At the LAK level, La2LuAlO6 (C2/m) (-3.6% uniaxial strain along [010]) shows a theoretical electronic band gap of 4.41 eV. At the PBE0@PBE level, SnCaHf2O6 (Amm2) shows a theoretical electronic band gap of 5.10 eV. At the DFT-r2SCAN level, alpha-WB (I41/amd) (-3% uniaxial strain along [110]) shows a theoretical electronic band gap of 0.00 eV. As measured, unstrained WB (I41/amd) has a band gap of 0 eV (a metal, no gap). At the DFT-PBE level, ordered Sn0.5Ge2.5N4 (R-3m) (+2% uniaxial strain along [1-100], other dimensions held) shows a theoretical electronic band gap of 0.82 eV. At the GW (G0W0@PBE) level, Hf2ZrTiS8 (P2/m) (+1.5% uniaxial strain along [010]) shows a theoretical electronic band gap of 1.18 eV. According to HSE06@PBE, KNaO (F-43m) has a theoretical electronic band gap of 3.10 eV. At the WC level, Ni6HgSn (R-3m) shows a theoretical electronic band gap of 0.00 eV. At the DFT-HSE06 level, a 2D sheet of ordered Mg0.5Cd0.5Cl2 (+2% uniaxial strain in its plane, at right angles to a shortest lattice vector) shows a theoretical electronic band gap of 5.75 eV. According to LDA (VWN), AlBNAs (P-6m2) (+0.5% biaxial strain in the (0001) plane) has a theoretical electronic band gap of 0.57 eV. At the r2SCANh+D4 level, Hg2ZnS2Se (P3m1) (-3% uniaxial strain along [1-100]) (remark: doubtful: the step to a band edge, which was taken from another method's bands, may not hold here) shows a theoretical electronic band gap of 0.20 eV. At the PBE0@PBE level, zinc-blende ZnS (at 3 GPa) shows a theoretical electronic band gap of 4.10 eV. When ZnS (zincblende, F-43m) at ambient pressure is measured, the band gap is 3.68 eV (300 K). At the MS2 level, D022-TiGa3 (I4/mmm) shows a theoretical electronic band gap of 0.00 eV. As measured, it has a band gap of 0 eV (tetragonal, a metal, no gap). According to r2SCAN+SOC, low cristobalite (silica) has a theoretical electronic band gap of 6.34 eV. Measurements on SiO2 (phase not stated) find a band gap of 9.0 eV (indirect). At the DFT (LDA) level, RbSb2 (C2/m) shows a theoretical electronic band gap of 0.24 eV. According to HSE06@PBE, GaAl5Sb6 (Pm) has a theoretical electronic band gap of 1.48 eV. According to PBE0, 2H-silicon has a theoretical electronic band gap of 1.75 eV. Experimentally, Si (P63/mmc) has a band gap of 1.2 eV (4-layer polytype, optical transmission). At the PBE0@PBE level, Si2GeO6 (C222) (+1.5% biaxial strain in the (100) plane) shows a theoretical electronic band gap of 6.97 eV. At the GW (G0W0@PBE) level, cubic silver tantalate (on the lattice of KTaO3) shows a theoretical electronic band gap of 2.53 eV. According to DFT-r2SCAN, K2SbNbO6 (P4/mmm) (-2.4% biaxial strain in the (001) plane) has a theoretical electronic band gap of 1.59 eV. According to WC, HfGeSi2O8 (Imm2) has a theoretical electronic band gap of 2.69 eV. According to DFT-r2SCAN, In5GaAl2N8 (Cm) has a theoretical electronic band gap of 0.92 eV. At the SCAN level, Sr2AlTaO6 (strontium aluminum tantalate) (P4/mmm) (+1.5% biaxial strain in the (001) plane) shows a theoretical electronic band gap of 1.35 eV. At the PBE+D3(BJ) level, LiBiSe2 (P4mm) shows a theoretical electronic band gap of 0.00 eV. At the PBE+D3(BJ) level, MoAsBr (P-6m2) shows a theoretical electronic band gap of 0.00 eV. According to DFT-HSE06, KCrP2O7 (C2) (on the lattice of KCrAs2O7) has a theoretical electronic band gap of 4.49 eV. According to PBE+D3(BJ), 3R-MoS2 (R3m) (+2.25% biaxial strain in the (0001) plane, other dimensions held) has a theoretical electronic band gap of 0.59 eV. According to HSE06@PBE, GaAl3N4 (P3m1) (-0.5% biaxial strain in the (0001) plane) has a theoretical electronic band gap of 4.74 eV. In the lab, Al0.75Ga0.25N (alloy, wurtzite, P63mc) shows a band gap of 5.25 eV (film, 300 K, deep-UV photoluminescence). At the DFT-HSE06 level, Sc3Al2BN6 (C2/m) shows a theoretical electronic band gap of 1.19 eV. According to DFT (LDA), Si2GeC (P6_3mc) (+4.5% biaxial strain in the (0001) plane, other dimensions held) has a theoretical electronic band gap of 0.00 eV. According to LDA (VWN), rutile tin dioxide (P4_2/mnm) (-1% biaxial strain in the (001) plane) has a theoretical electronic band gap of 0.58 eV. As measured, unstrained SnO2 (tetragonal, P42/mnm) has a band gap of 3.6 eV. According to WC, InB5As6 (Cm) has a theoretical electronic band gap of 0.57 eV. At the HSEsol level, MgSiN2 (magnesium silicon nitride) (R3m) (on the lattice of MgGeN2) shows a theoretical electronic band gap of 2.21 eV. In the lab, unstrained MgSiN2 (wurtzite-type superstructure, orthorhombic, Pna21) shows a band gap of 5.6 eV (powder, X-ray absorption and emission spectroscopy).